orthorhombic barium titanate, -4.5% isotropic strain within the (010) plane | HSEsol | calculated direct gap E$_g$,dir: 4.013 eV; vs experimental value: unstrained BaTiO3 (tetragonal, P4mm): smallest direct gap 3.05 eV (single crystal, 298 K, from k^2 extrapolation, optical absorption edge)
In2GaAl3N6 [Cm] | PET-OMat-S (machine-learned potential) | E$_f$: -0.76 eV per atom
MnPPt [F$\bar{4}$3m] | PBEsol | calculated band gap: 0.00 eV
NbSe$_8$W$_3$ [Pmm2], +2.4% axial strain in the [100] direction | rev-vdW-DF2 | near-Fermi-level density of states (DOS, window half-width ≈ 0.4 eV): 0.258 states/eV per atom
corundum-type Mg$_4$O$_9$Ta$_2$ [P$\bar{3}$c1] | PET-MAD-S 1.6 (machine-learned potential) | mean atomic volume: 10.7 Å³/atom; vs experimental value: volume 10.82 Å³/atom (diffraction)
Ag$_5$CuSn$_2$ [Pmm2], -3% isotropic strain within the (100) plane | PBEsol (remark: doubtful) | near-Fermi-level density of states (DOS, window half-width ≈ 0.2 eV): 0.241 states/eV per atom
Hf$_2$O$_6$Ti [C222], +1.2% shear deformation between [100] and [010] | PBEsol | average nearest-neighbor distance ⟨d$_{NN}$⟩: 1.864 angstrom | distance from oxygen to the closest atom in its first coordination shell: 1.805 angstrom | longest O bond length in the first coordination shell: 1.943 angstrom
AgAlCuPt [Pmmm], +1.6% [010] uniaxial strain, lateral dimensions fixed | r²SCAN | near-Fermi-level density of states (DOS, window half-width ≈ 0.2 eV): 0.340 states/eV per atom | Fermi velocity averaged over the Fermi surface: 7.824 10⁵ m/s | E(ε) − E(0): 2.406 meV atom⁻¹ | longitudinal stress in uniaxial tension (+) or compression (−): 3.640 GPa